Computed values

r²SCAN run on LaAgO(100) surface (space group P4/nmm), 8.0-Å-thick slab finished: electron affinity = 2.36 eV
BEEF-vdW run on GaAl5As5Sb (space group Pm), neutral arsenic-site vacancy (V_As) (site 4 of 5), 48-atom supercell, elemental reference states finished: formation energy = 4.09 eV
r²SCAN run on RbCu2I3 (space group Pnma) finished: formation energy = -0.84 eV/atom
HSE06 run on Sc2CrC2 (space group C2/m) finished: density of states within about 0.4 eV of the Fermi level = 0.394 states/eV per atom
BEEF-vdW run on WNiSi(001) surface (space group Pnma), 3.5-Å-thick slab finished: work function = 4.48 eV
r²SCAN run on PbSnPo2(11-20) surface (space group R-3m), 4.6-Å-thick slab finished: electron affinity = 3.69 eV
GGA-PBEsol run on La6Ge3I5 (space group P-1) finished: density of states within about 0.4 eV of the Fermi level = 0.272 states/eV per atom
HSE06 run on LaCuO3 (space group Ama2), hafnium at the lanthanum position (Hf_La), 1/6 substitution finished: calculated widest gap near the Fermi level = 1.042 eV, calculated gap between filled and empty levels = 0.667 eV, net spin moment of the cell = 1 μB, largest spin moment on one atom = 0.635 μB
r²SCAN run on Sc3Ru2Pt (space group P-3m1), Ag substituting for Pt, 1 in 6 finished: lattice constant a = 4.557 Å, lattice constant c = 11.14 Å, mean distance from the doped site to its 14 nearest neighbours = 3.002 Å, change in volume per atom = 0.633 %
r²SCAN run on Ca3Cu3As2Sb (space group P-62m) finished: lattice constant a = 6.932 Å, lattice constant c = 4.287 Å, density = 5.422 g/cm³, mean distance to the nearest neighbour = 2.768 Å, mean distance from As to its 9 nearest neighbours = 2.859 Å
evGW0@r2SCAN run on LiInSe2 (space group I41/amd) finished: calculated widest gap near the Fermi level = 1.173 eV, calculated gap between filled and empty levels = 1.173 eV; vs expt.: LiInSe2 (orthorhombic, Pna21): band gap 2.86 eV (direct)
r²SCAN run on Pb4Sn4S2Te5Se (space group P2/m) finished: density = 7.021 g/cm³, mean distance to the nearest neighbour = 3.078 Å, lattice constant a = 7.681 Å, lattice constant b = 4.437 Å, lattice constant c = 14.69 Å, β of the conventional cell = 99.98 °
HSE06+D3(BJ) run on VSe5 (space group Cmcm) finished: calculated band gap = 0.00 eV
r2SCAN+rVV10 run on MAX-phase Ti2GaN finished: density of states within about 0.4 eV of the Fermi level = 0.415 states/eV per atom
GGA-PBEsol run on Ba2PdSn3 (space group Fmmm) finished: density of states within about 0.4 eV of the Fermi level = 0.558 states/eV per atom
N12 run on Sc3Pd2(101) surface (space group P4/mmm), 12.8-Å-thick slab finished: calculated band gap = 0.00 eV
HSE12 run on Rb2LiCdF6 (space group Fm-3m) finished: density of states within about 0.4 eV of the Fermi level = 0.412 states/eV per atom
LDA run on ScAuO3 (space group Cmmm), neutral native gold interstitial (Au_i), 30-atom host supercell finished: calculated gap between filled and empty levels = 0.000 eV
r²SCAN run on Y5GeTe4, slab model of the (001) surface, approximately 9 Å thick, with Lu on the outermost Y sites finished: density of states within about 0.2 eV of the Fermi level = 0.412 states/eV per atom
GGA-PBEsol run on BaH4O2Br2(001) surface (space group C2/c), 3.8-Å-thick slab finished: surface energy = 0.22 J/m2
r²SCAN run on weberite (Na2MgAlF7) finished: lattice constant a = 7.028 Å, lattice constant b = 9.976 Å, lattice constant c = 7.298 Å; vs expt.: a = 7.051, b = 9.968, c = 7.285 Å (diffraction, on the paper's own axes)
HSE06 run on Zr6C5O (space group C2/m) (remark: doubtful: it includes the strain energy of another functional's geometry) finished: formation energy = -1.37 eV/atom
rVV10 run on plumboselite (Pb3SeO5), two-dimensional structure, 2-layer slab finished: ionization energy = 5.48 eV
r²SCAN run on LaYS2 (space group R-3m) finished: lattice constant a = 3.997 Å, lattice constant c = 20.14 Å